Compound  Space group  Case  lab value  Functional  Remark  Result
Co  Fm-3m  -  saturation moment per atom 1.74 μB (fcc, saturation magnetization)  DFT-PBEsol  -  net magnetic moment 1.66 μB/atom
BiO₄Sb  Cmmm, orthorhombic  +0.8% strain applied along the [001] axis  -  DFT-PBE  -  energy relative to the unstrained cell 0.641 meV/atom; uniaxial stress, positive in tension 1.714 GPa
Sc2AlN3  Immm  -  -  PET-MAD-S 1.6 (machine-learned potential)  -  shear modulus (Hill average) 168.6 GPa; Young's modulus (Hill average) 399.6 GPa
OP₂Si₂  Cmc2₁, orthorhombic  (001)-plane biaxial strain: +2%  -  PBE+D4  doubtful: the k-points may have missed a band edge, or a crossing of bands  mean electron effective mass 0.41 m_e
face-centered cubic Pt  -  -  density 21.45 g/cm³ (pure), a = 3.92 Å (fcc)  DFT (LDA)  -  density 21.81 g/cm³; mean distance to the nearest neighbour 2.759 Å; lattice constant a 3.902 Å; mean distance from the Pt site to its 12 nearest neighbours 2.759 Å
CdPb₃S₆Sn₂  Cmmm, orthorhombic  -  -  SevenNet-0 (machine-learned potential)  -  volume 25.4 Å³/atom
Ga₃InN₃Sb  Pmm2, orthorhombic  -0.8% strain applied along the [100] axis  -  DFT-PBE  -  volume 16.1 Å³/atom
AgAlO₂  P6₃/mmc, hexagonal  -  volume 11.09 Å³/atom (diffraction)  PBE+D3(BJ)  -  volume 11.2 Å³/atom
O₂Si  R32, rhombohedral  -  O2Si (P42/mnm): highest zone-centre phonon 966.2 cm⁻¹ (Raman)  DFT-PBE  without LO-TO splitting  highest zone-center phonon frequency 1122 cm-1
Rb₄S₄V  P4̄3m, cubic  (110)-plane biaxial strain: -1%  -  DFT-PBE  -  calculated band gap 0.00 eV
LaMg₃  Fm3̄m, cubic  -  -  DFT (r2SCAN)  without LO-TO splitting  highest zone-center phonon frequency 231 cm-1
MoNbPt₆  P6̄m2, hexagonal  uniaxial strain ∥ [0001]: +2%, transverse dimensions constant  -  rev-vdW-DF2  -  density of states within about 0.2 eV of the Fermi level 0.596 states/eV per atom; energy relative to the unstrained cell 8.102 meV/atom; uniaxial stress, positive in tension 8.130 GPa
GeSiO4  Cmmm  -  -  DFT (LDA)  -  static dielectric constant 11.8
CGeSnTa  P3m1, trigonal  -  -  DFT-PBEsol  -  formation energy 0.66 eV/atom
SiSn₃  P4̄m2, tetragonal  -  -  DFT (r2SCAN)  -  density 5.136 g/cm³; mean distance to the nearest neighbour 2.686 Å; lattice constant a 4.435 Å; lattice constant c 6.317 Å; mean distance from the Sn site to its 4 nearest neighbours 2.750 Å
C₄Hf₃Nb₃  P3m1, trigonal  at a pressure of 12 GPa  -  DFT-PBEsol  -  volume 13.1 Å³/atom
Cu2SiP2  Pmmm  at 20 GPa  -  DFT (r2SCAN)  -  longest distance from Cu to its first shell of neighbours 2.671 Å; change in volume -16.28 %
CoFe₄O₈Zn  F4̄3m, cubic  -  Co0.5Zn0.5Fe2O4 (alloy, Fd-3m): saturation moment per atom 0.8286 μB (nanostructure, 4 K, VSM to 10 T)  DFT (r2SCAN)  -  net magnetic moment 1.21 μB/atom
CHf₂N₂Ti  P3̄m1, trigonal  -  -  DFT-PBE  -  density of states within about 0.2 eV of the Fermi level 0.346 states/eV per atom
AlGaO₆Sc₂  Cm, monoclinic  -2% strain applied along the [010] axis  -  DFT (r2SCAN)  -  energy relative to the unstrained cell 4.248 meV/atom; uniaxial stress, positive in tension -6.288 GPa
AlAs₂Ga₂Sb  Imm2, orthorhombic  -0.75% strain applied along the [100] axis  -  DFT (r2SCAN)  -  lattice constant a 4.097 Å; lattice constant b 4.132 Å; lattice constant c 17.54 Å; density 4.899 g/cm³; mean distance to the nearest neighbour 2.498 Å; shortest distance from Ga to its first shell of neighbours 2.475 Å
CaF₂  Fm3̄m, cubic  (111)-plane biaxial strain: +1%  -  DFT (LDA)  -  mean electron effective mass 0.55 m_e
Ge2SiN4  P21/m  +2% uniaxial strain along [001]  -  DFT-PBE  -  mean electron effective mass 0.32 m_e
Ge₂InS₅Sb  -  sheet  -  LDA (VWN)  -  mean electron effective mass 0.22 m_e